DFT (LDA) predicts that α-quartz SiO2 (remark: doubtful: it includes the strain energy of another functional's geometry) has a relative energy E_rel (reference: P213 structure) of -11.28 meV atom⁻¹. When unstrained WSi2 (I4/mmm) is measured, the volume is 13.48 Å³/atom (diffraction). DFT-PBE predicts that C40 WSi2 (under biaxial strain of +2.4% in the (0001) plane) has a volume per atom of 14.1 A^3/atom. When unstrained InN (zincblende, F-43m) is measured, the band gap is 0.61 eV (direct). PBE+D3(BJ) predicts that InN (space group F-43m, No. 216) (under biaxial strain of -3% in the (001) plane) has a calculated VBM–CBM gap of 0.00 eV. PBE+D3(BJ) predicts that NbW3Se6Te2 (space group Pm) (+1.6% uniaxial strain along [010], other dimensions held) has a calculated VBM–CBM gap of 0.00 eV. rev-vdW-DF2 gives CuSe2O5 (space group C2/c, No. 15) (under biaxial strain of +1.5% in the (010) plane) (remark: not the ground state) a net magnetic moment μ of 0.12 μB per atom. MACE-MPA-0 (machine-learned potential) predicts that ordered ScGe0.5Si0.5 (space group Amm2, No. 38) (under biaxial strain of -0.5% in the (001) plane) has an E(ε) − E(0) of 0.683 meV atom⁻¹ and a mean in-plane normal stress in the tension-positive convention of -1.184 GPa. LDA+SOC predicts that CdAu3 (space group Pm-3m, No. 221) has a calculated VBM–CBM gap of 0.00 eV. PBE+U predicts that Na2Mn3PdO6 (space group P-1) has a net magnetic moment μ of 0.75 μB per atom. SevenNet-l3i5 (machine-learned potential) predicts that SrCaRu2O6 (space group I-42m) (-1.5% uniaxial strain along [100]) has an E(ε) − E(0) of 1.136 meV atom⁻¹ and a longitudinal stress in uniaxial tension (+) or compression (−) of -2.000 GPa. MACE-MPA-0 (machine-learned potential) gives Pd2Au3Cu2Si3 (space group P2/m, No. 10) (uniaxial strain ε = +1.6% along [010]) a volume per atom of 15.8 A^3/atom. When TaPbS2 (P63/mmc) is measured, a = 3.32 Å (hexagonal). DFT (LDA) gives TaPbS2 (space group P63/mmc) a density of 9.043 g cm⁻³, a mean nearest-neighbour (NN) spacing of 2.552 Å, a unit cell dimension a of 3.299 Å, a unit-cell edge length c of 17.62 Å and a ⟨dNN⟩ (Ta site, 6-fold coordination) of 2.446 Å. Tersoff (force field) predicts that Ge7Si (space group P3m1) (-2.25% uniaxial strain along [11-20]) has a volume per atom of 22.0 A^3/atom. In experiments on AlSb (sphalerite, F-43m), the band gap is 1.58 eV (300 K, indirect). GW (G0W0@PBE) gives wurtzite AlSb (space group P63mc, No. 186) a calculated VBM–CBM gap of 1.52 eV. DFT-PBEsol predicts that ScAlN2 (space group C2/m) (+1.5% shear strain between [010] and [100]) has a mean nearest-neighbour (NN) spacing of 2.085 Å, a shortest Al–neighbor distance in the first coordination shell of 2.038 Å and a longest center-to-vertex distance in the Al coordination polyhedron of 2.178 Å. GFN1-xTB (tight binding) gives ordered Ge0.5Si0.5C (space group P-6m2, No. 187) (under an applied pressure of 2 GPa) (remark: doubtful: it relaxed to a cell whose proportions differ from the given one's by over 8%) a volume per atom of 16.5 A^3/atom. As measured, MgGeN2 (Pna21) has a band gap of 4.28 eV (film, optical transmittance). DFT (r2SCAN) gives MgGeN2 (space group P3m1, No. 156) a calculated minimum direct energy gap of 0.585 eV. PET-OMAD-S (machine-learned potential) gives PtCu5 (space group Cmmm, No. 65) (uniaxial strain ε = -1% along [001]) an E(ε) − E(0) of 0.301 meV atom⁻¹ and a longitudinal stress in uniaxial tension (+) or compression (−) of -0.811 GPa. DFT (r2SCAN) gives Li6O2ClBr (space group P4/mmm, No. 123) (under biaxial strain of -2% in the (001) plane) a volume per atom of 11.6 A^3/atom. DFT-PBEsol gives NbMoSe3S (space group P3m1, No. 156) (+3% (0001) biaxial strain, out-of-plane dimension fixed) a calculated VBM–CBM gap of 0.00 eV. GLLB-SC gives ordered Mg0.5Zn0.5O (space group Pm, No. 6) (sheared by +2.25% between the [001] and [010] axes) a conduction-band effective mass of 0.34 mₑ. DFT (r2SCAN) gives KNaInHg (space group P4/nmm) (on the lattice of SrNaInHg) a mean density of states in a window of roughly ±0.2 eV centred on EF of 0.604 states/eV per atom. DFT-PBEsol predicts that a sheet of TiPS3 has a work function Φ of 4.26 eV. PET-OMat-S (machine-learned potential) predicts that MnFeNi6 (space group P4/mmm) has a VRH shear modulus G of 93.28 GPa, a VRH-averaged elastic modulus E of 236.8 GPa, a single-crystal elastic constant C11 of 243.4 GPa, a single-crystal elastic constant C12 of 132.7 GPa, a single-crystal elastic constant C13 of 135.4 GPa and a single-crystal elastic constant C33 of 244.0 GPa. DFT-PBE gives Ni3Cu (space group I4/mmm, No. 139) (uniaxial strain ε = -1.5% along [110]) a unit cell dimension a of 3.521 Å, a unit-cell edge length c of 7.137 Å, a density of 8.998 g cm⁻³, a mean nearest-neighbour (NN) spacing of 2.471 Å, a shortest Ni–neighbor distance in the first coordination shell of 2.471 Å and a longest center-to-vertex distance in the Ni coordination polyhedron of 2.507 Å. DFT-PBE gives Li2CaGeO4 (space group I-42m) (-1.5% biaxial strain in the (001) plane, other dimensions held) an E(ε) − E(0) of 4.054 meV atom⁻¹ and a mean in-plane normal stress in the tension-positive convention of -3.980 GPa. DFT-PBE predicts that Li2Co9In3C4 (space group P6/mmm, No. 191) has a volume per atom of 12.6 A^3/atom. PBEsol+U gives BaCoSO (space group Cmcm, No. 63) a net magnetic moment μ of 0.75 μB per atom. DFT-PBE predicts that a freestanding sheet of IrMoSe4 has a net magnetic moment μ of 0.17 μB per atom. PBEsol+D3(BJ) predicts that LiC (space group Immm) (+2% biaxial strain in the (010) plane) has a hole effective mass (harmonic mean over directions) of 1.605 mₑ, an E(ε) − E(0) of 2.839 meV atom⁻¹ and a mean in-plane normal stress in the tension-positive convention of 1.965 GPa. PET-OMat-S (machine-learned potential) gives Ta2WC3 (space group I4/mmm, No. 139) a VRH shear modulus G of 179.6 GPa, a VRH-averaged elastic modulus E of 455.0 GPa, a single-crystal elastic constant C11 of 567.2 GPa, a single-crystal elastic constant C12 of 256.3 GPa, a single-crystal elastic constant C13 of 156.3 GPa and a single-crystal elastic constant C33 of 654.0 GPa. DFT-PBE gives ordered Zn0.5Hg0.5S (space group P-4m2, No. 115) (same cell size and shape as CdHgS2) a hole effective mass (harmonic mean over directions) of 0.122 mₑ. DFT-PBE gives Fe3Pt2 (space group P4/mmm) (no spin) a volume per atom of 12.6 A^3/atom.